Simulation summary

Task: estimate the vdW-DF-cx result for rhombohedral Pb2HfZrO6 (R3m, #160) (under biaxial strain of +2.4% in the (11-20) plane).
Answer: electron effective mass m* 0.39 mₑ

Q: What does GGA-PBEsol give for hexagonal InNbC2 (P63mc, #186) (under biaxial strain of -4.5% in the (0001) plane, other dimensions fixed)?
A: The electron effective mass m* is 0.34 mₑ.

Q: What does GFN1-xTB (tight binding) give for TiO2-II (Pbcn, #60) (uniaxially strained by -3% along [010], zero transverse strain) (remark: doubtful)?
A: The electron effective mass m* is 3.28 mₑ.
Measurements on unstrained TiO2 (anatase, I41/amd) find an electron mass of 1 m_e (single crystal).

Task: estimate the GGA-PBEsol result for Al6As5Sb (Cm).
Answer: electron effective mass m* 0.14 mₑ

Task: estimate the r²SCAN+rVV10 result for rhombohedral InAl4Sb5 (R3m, #160) (remark: doubtful).
Answer: electron effective mass m* 0.30 mₑ

Task: estimate the DFT-LDA result for monoclinic Sc2InAlN4 (Cm, #8).
Answer: electron effective mass m* 0.51 mₑ

Q: What does DFT-LDA give for orthorhombic IF3 (Cmc21, #36) (sheared by +3% between the [001] and [010] axes)?
A: The electron effective mass m* is 3.05 mₑ.

Q: What does GGA-PBEsol give for orthorhombic BaMgHfZrO6 (Pmmm, #47)?
A: The electron effective mass m* is 0.38 mₑ.

Q: What does GGA-PBEsol give for rhombohedral BiScO3 (R3c, #161) (under biaxial strain of -1.5% in the (0001) plane)?
A: The electron effective mass m* is 0.74 mₑ.

Task: estimate the GGA-PBE result for trigonal Cu2GaAlO4 (P-3m1, #164).
Answer: electron effective mass m* 0.53 mₑ

Task: estimate the optB88-vdW result for tetragonal HfSnTe4 (I-4, #82) (under biaxial strain of +2.4% in the (001) plane).
Answer: electron effective mass m* 0.64 mₑ

Q: What does DFT-LDA give for a sheet of HfSn2S3Se3?
A: The electron effective mass m* is 0.34 mₑ.

Q: What does rev-vdW-DF2 give for monoclinic Ge3Cl8 (P21/c, #14) (remark: doubtful)?
A: The electron effective mass m* is 1.52 mₑ.

Task: estimate the AM05 result for rock-salt AgBr (under biaxial strain of +1% in the (111) plane).
Answer: electron effective mass m* 0.20 mₑ
Experimentally, unstrained AgBr (Fm-3m) has an electron mass of 0.2818 m_e (cyclotron resonance).

Q: What does DFT-LDA give for cubic ZnO (F-43m, #216) (sheared by +3.6% between the [001] and [110] axes)?
A: The electron effective mass m* is 0.12 mₑ.
Experiment gives unstrained ZnO (P63mc) an electron mass of 0.23 m_e (single crystal, bare mass, nearly isotropic, cyclotron resonance).

Task: estimate the r²SCAN result for tetragonal Li2ZnSnS4 (I-4, #82).
Answer: electron effective mass m* 0.41 mₑ